According to SevenNet-l3i5 (machine-learned potential), the nickel molybdenum aluminum boride NiMo₃Al₂B₄ (space group Cm, no. 8) has a bulk modulus of 232 GPa.

At the MEAM (force field) level, the Mn-Fe compound Mn₂Fe₃ (space group C2/m, no. 12) shows a bulk modulus of 157 GPa. As measured, Mn2Fe3 (alloy, Fm-3m) has a bulk modulus of 123 GPa (293 K, ultrasonic pulse-echo overlap).

At the PET-OMat-S (machine-learned potential) level, Sc₄CSeS₂ (space group I4/mmm, no. 139) shows a bulk modulus of 99 GPa.

At the PET-MAD-S 1.6 (machine-learned potential) level, KC₂N₂I (space group C2/m, no. 12) shows a bulk modulus of 14 GPa.

At the MACE-MPA-0 (machine-learned potential) level, LaScO3 (space group R3c) shows a bulk modulus of 113 GPa.

At the PET-MAD-S 1.6 (machine-learned potential) level, Sc10BC (space group C2/m) shows a bulk modulus of 56 GPa.

According to DFT (PBEsol), the scandium manganese carbide Sc₃MnC₃ (space group Cmcm, no. 63) has a bulk modulus of 153 GPa.

At the N12 level, inverse perovskite Ba3PbO (space group Pm-3m) shows a bulk modulus of 36 GPa.

According to DFT (PBEsol), the strontium calcium copper oxide SrCa₂Cu₃O₆ (space group C2/m, no. 12) has a bulk modulus of 129 GPa.

According to MACE-MPA-0 (machine-learned potential), the Sr-Pt-In compound SrPt₂In₂ (space group C2/m, no. 12) has a bulk modulus of 57 GPa.

At the rVV10 level, TaS₂ (tantalum disulfide) (space group R3̄m, no. 166) shows a bulk modulus of 47 GPa.

According to SevenNet-0 (machine-learned potential), the cesium copper antimonide Cs₅CuSb₂ (space group R3̄m, no. 166) has a bulk modulus of 16 GPa.

At the PET-OMAD-S (machine-learned potential) level, the lanthanum yttrium indium selenide LaY₂In₃Se₆ (space group C2/m, no. 12) shows a bulk modulus of 40 GPa.

At the DFT (PBEsol) level, the barium strontium copper silicide BaSrCu₂Si₂ (space group P3̄m1, no. 164) shows a bulk modulus of 59 GPa.

At the PET-OMat-S+D3(BJ) (machine-learned potential) level, As4TeS5 (space group Cm) shows a bulk modulus of 32 GPa.

At the PET-MAD-S 1.6+D3(BJ) (machine-learned potential) level, Cd₄Zn₄Te₃S₅ (space group Cm, no. 8) shows a bulk modulus of 57 GPa.

At the PET-OMat-S (machine-learned potential) level, FeCoNi3 (space group I4mm) shows a bulk modulus of 178 GPa.

According to DFT (PBEsol), the Mn-Co-Ni compound MnCo₄Ni₄ (space group I4/mmm, no. 139) has a bulk modulus of 212 GPa.

At the PET-OMat-S (machine-learned potential) level, the beryllium cadmium zinc sulfide BeCd₂ZnS₄ (space group R3m, no. 160) shows a bulk modulus of 62 GPa.

At the PET-OMAD-S+D3(BJ) (machine-learned potential) level, LiLuSTe (space group P3m1) shows a bulk modulus of 46 GPa.

According to DFT (PBEsol), In₄PSb₃ (space group R3m, no. 160) has a bulk modulus of 47 GPa.

At the PET-OMAD-S (machine-learned potential) level, Ga₃AlP₂Sb₂ (space group P3m1, no. 156) shows a bulk modulus of 60 GPa.

At the EAM (force field) level, the Ta-Mo-Co compound Ta₆Mo₅Co (space group Immm, no. 71) shows a bulk modulus of 200 GPa.

At the PET-OMat-S (machine-learned potential) level, AgAlSSe (space group Cc, no. 9) shows a bulk modulus of 57 GPa.

At the HSE06 hybrid DFT level, the lanthanum cobalt palladium carbide La₂CoPdC (space group P4/mmm, no. 123) shows a bulk modulus of 102 GPa.

At the DFT (PBEsol) level, the Nb-Au compound NbAu (space group Cmme, no. 67) shows a bulk modulus of 185 GPa.

According to PET-OMAD-S (machine-learned potential), Ca₄GeTe₃Se₂ (space group P1, no. 1) has a bulk modulus of 41 GPa.

At the DFT (PBEsol) level, K2Al2SeSTe2 (space group C2) shows a bulk modulus of 24 GPa.

According to DFT (PBEsol), Ca₃Bi₃As₂PS₃ (space group Cm, no. 8) has a bulk modulus of 58 GPa.

According to MACE-MPA-0 (machine-learned potential), the hafnium zirconium oxide Hf₅ZrO₂ (space group C2, no. 5) has a bulk modulus of 171 GPa.

At the EAM (force field) level, the Co-Ni-Cu compound Co₄Ni₃Cu₃ (space group P3m1, no. 156) shows a bulk modulus of 150 GPa.

According to DFT (PBEsol), the Li-Nb-Ir-Al compound LiNbIrAl (space group F4̄3m, no. 216) has a bulk modulus of 181 GPa.